Computed values

1. AlLiS2 (P-3m1): DFT-r2SCAN formation energy -1.43 eV atom⁻¹
2. Al3Ag (Pmmn): DFT-HSE06 electronic density of states near the Fermi level (within about 0.2 eV) 0.254 states/eV per atom
3. CSi3 (P3m1): PET-MAD-S 1.6 (machine-learned potential) formation energy 0.28 eV atom⁻¹
4. CaSbAsO6 (P312): DD-PBE0 calculated minimum direct energy gap 6.532 eV
5. In5P2As2Sb (Imm2): DFT-HSE06 calculated minimum direct energy gap 0.488 eV
6. tolovkite (IrSbS): DFT-r2SCAN calculated minimum direct energy gap 1.869 eV
7. CuTi (Cmmm): DFT (LDA) electronic density of states near the Fermi level (within about 0.4 eV) 1.077 states/eV per atom
8. Au2AgZn (P4/mmm): HSE03 average volume per atom 16.8 Å³ per atom
9. ordered Al0.5Ga0.5As0.5Sb0.5 (Cc): HISS calculated band gap E_g 1.96 eV
10. RbAgSnCl6 (P312): DFT (LDA) incompressibility 17 GPa
11. RhW4 (I4/m): DFT-HSE06 electronic density of states near the Fermi level (within about 0.2 eV) 0.824 states/eV per atom
12. SnTi2S2Se4 (P3m1): rVV10 formation energy -0.88 eV atom⁻¹
13. SrMgAgSn2 (I-4m2): PBEsol+D3(BJ) average volume per atom 24.5 Å³ per atom
14. Ti6Sc2O (P-3m1): DFT-HSE06 min. optical phonon freq. at Γ (imag. as negative) 143.0 cm-1
15. scheelite-type BaWO4 (I41/a): DFT-r2SCAN calculated band gap E_g 5.25 eV
16. CaZrIr2 (P4/mmm), -4.5% biaxial strain in the (001) plane, other dimensions held: DFT-HSE06 (remark: doubtful) Fermi velocity averaged over the Fermi surface 8.625 10⁵ m/s
17. K2CuF2Br2 (C2/m): BEEF-vdW average volume per atom 24.6 Å³ per atom
18. ordered ZnGe0.5Si0.5As2 (I-4): PET-OMAD-S+D3(BJ) (machine-learned potential) formation energy -0.10 eV atom⁻¹
19. Ti2NiAu (P4mm): v2-sregTM electronic density of states near the Fermi level (within about 0.2 eV) 0.738 states/eV per atom, Fermi velocity averaged over the Fermi surface 2.903 10⁵ m/s
20. Sc6Bi2PS3 (C2/m): DFT-PBEsol average volume per atom 20.1 Å³ per atom
21. RhTiLiGe (F-43m): WC formation energy -0.74 eV atom⁻¹
22. TaScB4 (P6/mmm): DFT-PBEsol ρλ along the c-axis 30.27 10⁻¹⁶ Ω m²
23. Y4TeSe3F4 (Cm): DFT-r2SCAN (remark: doubtful) electron effective mass 0.54 m0
24. 4H-Ag, [11-20] axis strained uniaxially by -1.2%: DFT-PBEsol average volume per atom 16.6 Å³ per atom; vs measured: unstrained Ag (P63/mmc): volume 18.04 Å³/atom (diffraction)